At the r2SCAN level, YZn$_2$ (Imma) shows an E$_{form}$ of -0.5 eV per atom. Experimentally, it has a formation enthalpy of -143.8 kJ/mol (powder, 298 K, zinc vapour pressure by dew point).